{"compound": "Sc3GaAl2N6", "space_group": "P-3m1", "method": "DD-RSH-CAM", "computed band gap [eV]": 2.51}
{"compound": "Mg2HgZnSeTe3", "space_group": "Cm", "method": "r2SCAN+rVV10+SOC", "remark": "doubtful: it includes the strain energy of another functional's geometry", "formation energy [eV atom⁻¹]": -0.71}
{"compound": "AuHg2GaS4", "space_group": "I-42m", "method": "HSE06", "computed minimum direct energy gap [eV]": 0.564, "directionally averaged hole effective mass (harmonic mean) [mₑ]": 0.237}
{"compound": "3R-NbS2", "system": "+4.5% shear strain between [11-20] and [0001]", "method": "rVV10", "computed band gap [eV]": 0.00, "measured": "unstrained NbS2 (P63/mmc): band gap = 0 eV (a metal, no gap)"}
{"compound": "SrH2SnO2BrCl", "space_group": "Cm", "method": "GW (G0W0@PBEsol)", "computed band gap [eV]": 4.28}
{"compound": "chalcopyrite MgSiP2", "method": "MS-PBEl", "volume per atom [Å³/atom]": 21.1, "measured": "volume = 20.65 Å³/atom (diffraction)"}
{"compound": "BeHg3S4", "space_group": "P-43m", "method": "rSCAN", "computed minimum direct energy gap [eV]": 0.917}
{"compound": "SiSSe", "space_group": "C2/m", "system": "at 3 GPa", "method": "HSE06+D3", "computed minimum direct energy gap [eV]": 3.522}
{"compound": "Mg2CdHg4Te7", "space_group": "R3m", "method": "r2SCAN+SOC", "remark": "doubtful: it includes the strain energy of another functional's geometry", "formation energy [eV atom⁻¹]": -0.50}
{"compound": "BaRuIn3", "space_group": "Pm-3m", "method": "PBEsol", "volume per atom [Å³/atom]": 27.2}
{"compound": "ordered Sn0.8Ge0.1Si0.1", "space_group": "I-4", "method": "PET-OMAD-S (machine-learned potential)", "lowest Γ-point phonon frequency excluding acoustic modes (imaginary reported as negative) [cm⁻¹]": 46.45}
{"compound": "Ti3Ni2Ga", "space_group": "P4/mmm", "method": "HSE06", "formation energy [eV atom⁻¹]": -0.35}
{"compound": "Ba2ScZrO6", "space_group": "C2/m", "system": "on the lattice of Ba2YZrO6", "method": "PBEsol+SOC", "mean density of states in a window of roughly ±0.2 eV centred on EF [states/eV per atom]": 0.708}
{"compound": "fluorite-type PtAl2", "method": "LAK", "mean density of states in a window of roughly ±0.2 eV centred on EF [states/eV per atom]": 0.378, "average Fermi velocity [10⁵ m/s]": 10.39}
{"compound": "Ag2SnGeBr6", "space_group": "R3", "system": "-3% uniaxial strain along [0001]", "method": "DD-r2SCANH", "computed minimum direct energy gap [eV]": 4.439}
{"compound": "RuCu3", "space_group": "Pmmm", "system": "on the lattice of RuIr3", "method": "LDA", "mean density of states in a window of roughly ±0.2 eV centred on EF [states/eV per atom]": 0.999, "average Fermi velocity [10⁵ m/s]": 2.989}
{"compound": "HgSn4Se5", "space_group": "I4/m", "method": "PET-MAD-S 1.6 (machine-learned potential)", "GH [GPa]": 16.95, "polycrystalline Young's modulus (Hill) [GPa]": 45.89, "c11 [GPa]": 73.42, "c12 [GPa]": 48.04, "c13 [GPa]": 32.57, "c33 [GPa]": 98.08}
{"compound": "SrTiO3", "space_group": "R3c", "method": "r2SCAN+D3(BJ)", "lowest Γ-point phonon frequency excluding acoustic modes (imaginary reported as negative) [cm⁻¹]": 22.98, "average ε∞": 5.541, "n∞ (orientational average)": 2.354, "birefringence (ne − no)": -0.020, "measured": "SrTiO3 (Pm-3m): electronic permittivity = 5.8 (powder, infrared reflectivity fit), refractive index = 2.409 (single crystal, at 589 nm, Verneuil boule); SrTiO3 (phase not stated): size of the birefringence = 0.001 (single crystal, 99% 18O-substituted, ferroelectric, approximate low-temperature maximum, zero field, rotating analyzer)"}
{"compound": "Co3Ni", "space_group": "Pm-3m", "system": "at 6 GPa", "method": "LDA", "remark": "doubtful", "average Fermi velocity [10⁵ m/s]": 2.875}
{"compound": "LaAg2In2", "space_group": "Fmmm", "method": "HSE06", "mean density of states in a window of roughly ±0.4 eV centred on EF [states/eV per atom]": 0.496}
{"compound": "K2SnNbO6", "space_group": "Fm-3m", "method": "PBEsol", "remark": "without LO-TO splitting", "highest optical phonon frequency at Γ [cm⁻¹]": 816}
{"compound": "RuCd2", "space_group": "I4/mcm", "method": "r2SCAN+D3(BJ)", "volume per atom [Å³/atom]": 18.8}
{"compound": "KSnSe2S", "space_group": "P-1", "method": "HSE06", "remark": "doubtful: it includes the strain energy of another functional's geometry", "mixing enthalpy with respect to P-1 KSnS3 and P-1 KSnSe3 [meV per atom]": 10.19}
{"compound": "Ba2AlTaO6", "space_group": "Fm-3m", "method": "vdW-DF-cx", "remark": "without LO-TO splitting", "highest optical phonon frequency at Γ [cm⁻¹]": 778}